Within DFT (PBEsol), PbZrO3 in #87 (under 5 GPa pressure) is found to have a volume of 15.0 Å³/atom. As measured, PbZrO3 (Pbam) at ambient pressure has a volume of 14.27 Å³/atom (100 K, diffraction).
MgSc2Se4 in #82 was studied in LAK, where its volume equals 30.3 Å³/atom.
Within MACE-MPA-0 (machine-learned potential), UAs2 in #129 is found to have a shear modulus (Hill average) of 54.75 GPa, a Young's modulus (Hill average) of 138.5 GPa, an elastic constant C11 of 168.9 GPa, an elastic constant C12 of 98.09 GPa, an elastic constant C13 of 49.52 GPa and an elastic constant C33 of 160.2 GPa.
CeAsSb in #129 was studied in hybrid DFT (HSE06), where its formation energy equals -1.10 eV/atom.
In2Si2O7 in #12 (under biaxial strain of -4.5% in the (010) plane, other dimensions fixed) was studied in MACE-MPA-0 (machine-learned potential), where its energy relative to the unstrained cell equals 59.40 meV/atom and its mean in-plane stress, positive in tension equals -18.88 GPa.
Within r²SCAN+D3(BJ), C4H12I4N2 in #2 (remark: doubtful) is found to have an electron effective mass of 1.34 m_e.
Within DFT (r2SCAN), YScO3 in Pnma is found to have an onset of strong absorption (10 per μm) of 5.442 eV, a reflectance at 589 nm of 12.90 %, a refractive index at 589 nm of 2.121, an extinction coefficient at 589 nm of 0.000 and a refractive index at 193 nm of 2.855.
Within DFT (r2SCAN), Ca2AsH in #129 (fixed Ca2SbH cell) is found to have a bulk modulus of 28 GPa.
Within DFT (r2SCAN), RbKLiP in #186 (remark: doubtful: it relaxed to a cell whose proportions differ from the given one's by over 8%) is found to have an electron effective mass of 0.21 m_e.
Li6UO6 in R-3m (+3% biaxial strain in the (0001) plane, other dimensions held) was studied in hybrid DFT (HSE06) (remark: doubtful), where its hole mass (harmonic mean over directions) equals 2.660 m_e.
Within DFT (PBEsol), Al2SnSe in #122 is found to have a volume of 26.7 Å³/atom.
Within DFT (PBEsol), Pt2Ni2CuRu3 in #107 is found to have a volume of 12.9 Å³/atom.
PbTaNbV2O11 in R3m (+2% biaxial strain in the (0001) plane) was studied in DFT (r2SCAN), where its electron effective mass equals 0.97 m_e.
Within DFT (PBEsol), MgMnIn4Se8 in R3m (remark: not the ground state) is found to have a formation energy of -0.56 eV/atom.
Pb4CdS2Se3 in #160 was studied in hybrid DFT (HSE06), where its computed smallest direct gap equals 0.900 eV.
ZnHg5S2Te4 in #156 was studied in DFT (PBEsol), where its computed band gap equals 0.00 eV.
Within hybrid DFT (HSE06), BaCa3S4 in #65 (fixed SrCa3S4 cell) is found to have a computed band gap of 3.06 eV.
CaCoAgSi2 in #119 (fixed CaCoCuSi2 cell) was studied in DFT (PBEsol), where its computed band gap equals 0.00 eV.
Within DFT (PBEsol), Hf3Ti3GeSi2 in #189 is found to have a formation energy of -0.78 eV/atom.
CaSiF6 in #148 (+1% [0001] uniaxial strain) was studied in DFT (PBEsol), where its median energy of the optical transitions equals 16.42 eV and its uniaxial stress, positive in tension equals 0.352 GPa.
Zr2Sn2PtSe10 in #156 was studied in vdW-DF-C09 (remark: doubtful: the gap is so narrow that the bands may be crossed or inverted), where its computed band gap equals 0.08 eV.
Within DFT (r2SCAN), WCo4Ga3 in P4/mmm is found to have a lowest optical phonon at the zone centre (negative if imaginary) of 86.85 cm⁻¹.
Within DFT-LDA, C16H4I4N4 in #2 (remark: doubtful) is found to have an electron effective mass of 5.31 m_e.
TiTaO4 in #13 was studied in DFT-LDA, where its magnetic moment equals 0.14 μB/atom.